crystal	space group	case	measured	method	remark	result
V2TaNbO8	C2/m	-	-	DFT-PBE	-	a 9.442 angstrom; length of lattice vector b 6.041 angstrom; cell length c 4.721 angstrom; density ρ 6.214 g/cm3; mean nearest-neighbour (NN) spacing 2.002 angstrom; ∠(a, c) of the conventional cell 90.98 degrees
Se	C2/m	1.5 GPa	-	DFT-r2SCAN	-	first-shell Se bond distance (max.) 3.091 angstrom; (V − V0)/V0 -2.566 %
Cd2SeTe	R3m	-1% equibiaxial strain in (0001)	-	revPBE+D3(BJ)	without LO-TO splitting	highest optical phonon frequency at Γ 185 cm^-1
β-Si3N4	P63/m	+1.2% uniaxial strain along [1-100]	unstrained Si3N4 (P63/m): electronic permittivity 4; unstrained Si3N4 (β, P63/m): refractive index 2.04 (single crystal, at 589 nm, along c, immersion)	DFT-PBE	-	frequency of the lowest Γ-point optical mode (negative values denote imaginary frequencies) 176.8 cm^-1; average high-frequency dielectric constant 4.282; mean long-wavelength refractive index 2.069
BiFeO3	R3c	+2% biaxial strain in the (10-10) plane	unstrained BiFeO3 (rhombohedrally distorted perovskite, R3c): ordered moment 4.11 μB (single crystal, for Fe)	DFT-r2SCAN	-	mean density of states in a window of roughly ±0.2 eV centred on EF 0.353 states/eV per atom; spin polarization near the Fermi level -42.05 %; maximum spin magnetic moment on a single atom 3.511 Bohr magnetons
AgCo	R-3m	-	-	DFT-PBEsol	-	mean density of states in a window of roughly ±0.2 eV centred on EF 1.099 states/eV per atom; mean Fermi speed 3.314 10⁵ m/s; spin polarization near the Fermi level -73.04 %; maximum spin magnetic moment on a single atom 1.839 Bohr magnetons
Ge3Si3N8	Cc	-	-	DFT-PBE	-	a 8.085 angstrom; length of lattice vector b 13.94 angstrom; cell length c 5.818 angstrom; density ρ 4.197 g/cm3; mean nearest-neighbour (NN) spacing 1.780 angstrom; ∠(a, c) of the conventional cell 90.11 degrees
InGaSe2	R3m	-	-	DFT (LDA)	-	calculated Eg 0.26 eV
Sc4InN5	C2/m	+2% equibiaxial strain in (001)	-	DFT-PBEsol	-	volume per atom 11.7 Å³ per atom
SrMg2Sb2	P-3m1	-	-	DFT-PBE	-	calculated minimum direct band gap 1.502 eV
w-BN	P63mc	-	-	revPBE	-	reciprocal of the direction-averaged inverse hole effective mass 0.696 mₑ
PbGeC2	P-4m2	-	-	GW (G₀W₀@LDA)	-	calculated minimum direct band gap 0.852 eV